First-principles data

| Compound | Symmetry | System | Theory | Remark | Result | measured |
|---|---|---|---|---|---|---|
| Mg1 O4 Ru1 | I4₁md | - | DFT-r2SCAN | - | G 68 GPa; Young's modulus (Y) 181 GPa | - |
| Cr6C | P4/mmm | - | DFT-r2SCAN | - | ΔEf 0.09 eV per atom | - |
| FeSe | P2/c | - | r2SCAN+rVV10 | - | total magnetic moment per atom 0.00 μ_B/atom | - |
| N5 Nb2 Sc1 Zn1 | P4/mmm | - | DFT-r2SCAN | - | calculated electronic band gap 0.00 eV | - |
| WCu | P-1 | - | DFT-r2SCAN | - | ΔEf 0.05 eV per atom | - |
| Cd1 Cs1 Nd1 Te3 | Cmcm | - | r2SCAN+rVV10 | - | mass density 5.58 g/cm3; decomposition energy (negative if stable) -23 meV per atom | density = 5.596 g/cm³ (orthorhombic, X-ray density) |
| Au1 F2 Sb1 | C2 | - | r2SCAN+rVV10 | - | ΔEf -1.64 eV per atom | - |
| C1 Ca2 | P4₂/mnm | - | DFT-r2SCAN | - | total magnetic moment per atom 0.00 μ_B/atom | - |
| Ca1 Co2 Nd1 | R3m | double counting: fixed, kelvin: 600 | PBEsol+DMFT at 600 K with a fixed double counting | 4f levels left out | proportion of states on the magnetic ions at the poorer edge of the DMFT band gap, defined as 0 if the gap is absent or set by a broad band 0.00 % | - |
| Fe3 La2 Mn1 O12 Y2 | P2₁/c | - | DFT-r2SCAN | - | maximum local magnetic moment 3.79 μ_B; magnetization 0.00 T; energy advantage of parallel spin alignment over the best alternative arrangement -154 meV per magnetic atom | - |
| H10 Hf7 O12 Ta7 | P-4m2 | - | r2SCAN+rVV10 | - | total magnetic moment per atom 0.00 μ_B/atom | - |
| Bi1 Se5 Sr2 Y1 | P-1 | - | DFT-r2SCAN | - | average volume per atom 31.3 Å³/atom | - |
| Cu4 Mo1 O5 | P4₂nm | - | DFT-r2SCAN | - | mass density 5.48 g/cm3; decomposition energy (negative if stable) 42 meV per atom; E_coh per atom 4.64 eV per atom | - |
| Ag12 Au4 Se1 Te7 | R3 | - | DFT-r2SCAN | - | ΔEf -0.11 eV per atom | - |
| Ca1 Fe1 In3 O4 | C2/m | - | DFT-r2SCAN | - | calculated electronic band gap 0.00 eV | - |
| LaPdBi2 | P4/nmm | - | r2SCAN+rVV10 | - | ΔEf -0.82 eV per atom | - |
| LaNbS4 | P-1 | - | r2SCAN+rVV10 | - | ΔEf -1.64 eV per atom | - |
| Co1 Hf1 Pd1 Sn1 | F-43m | double counting: fixed, bands: pbesol, kelvin: 600 | PBEsol+DMFT at 600 K with a fixed double counting, paramagnetic | - | DMFT-calculated electronic gap of the paramagnet 0.0 eV; DMFT mass renormalization 1.55; DMFT electronic specific heat coefficient per formula unit 12.0 mJ/(mol K²); largest long-lived local moment along one axis in paramagnetic DMFT 0.56 μ_B; largest DMFT instantaneous local moment m_inst along the spin quantisation axis 1.46 μ_B | - |
| GaTi3O6 | Pmn21 | - | r2SCAN+U | - | ΔEf -2.94 eV per atom | - |
| Ca5P3 | C2/m | - | r2SCAN+rVV10 | - | ΔEf -1.28 eV per atom | - |
| bismuth disulfide | Cmc2₁ | - | r2SCAN+rVV10 | - | mass density 6.31 g/cm3; decomposition energy (negative if stable) 22 meV per atom; E_coh per atom 3.26 eV per atom | - |
| Fe1 Ga2 In2 N1 O7 Zn1 | P3m1 | - | r2SCAN+U | - | bulk modulus B0 184 GPa | - |
| Li4HgS3 | P-4m2 | - | HSEsol | - | average volume per atom 17.5 Å³/atom | - |
| Fe13Pt3 | Amm2 | - | r2SCAN+DMFT at 600 K with a fixed double counting | - | proportion of states on the magnetic ions at the poorer edge of the DMFT band gap, defined as 0 if the gap is absent or set by a broad band 0.00 %; mean long-time local moment on iron in dynamical mean-field theory 2.12 μ_B | - |
| La1 Ni6 Si4 | P-6m2 | - | DFT-r2SCAN | - | ΔEf -0.61 eV per atom | - |
| Os3IrB4 | P-6m2 | no spin | DFT-r2SCAN | - | calculated electronic band gap 0.00 eV | - |
| Zn2TiTe4 | P-3m1 | - | r2SCAN+rVV10 | - | average volume per atom 28.5 Å³/atom | - |
| C3 Os1 Re4 W1 | P-6m2 | - | DFT-HSE06 | - | calculated electronic band gap 0.00 eV | - |
| Ir2 O1 S3 | P2/m | - | r2SCAN+rVV10 | - | ΔEf -0.54 eV per atom | - |
| Fe6 O12 Te1 | R-3 | - | DFT-r2SCAN | - | ΔEf -1.50 eV per atom | - |
| lanthanum iron oxide | Cmcm | - | DFT-r2SCAN | - | ΔEf -2.73 eV per atom | LaFeO3 (Pnma): formation enthalpy = -1374 kJ/mol (298 K) |
| Fe1 P5 Si3 | P1 | - | r2SCAN+rVV10 | - | maximum local magnetic moment 0.63 μ_B; magnetization 0.07 T; absolute spin polarisation at the Fermi level 33 %; energy advantage of parallel spin alignment over the best alternative arrangement 7 meV per magnetic atom | - |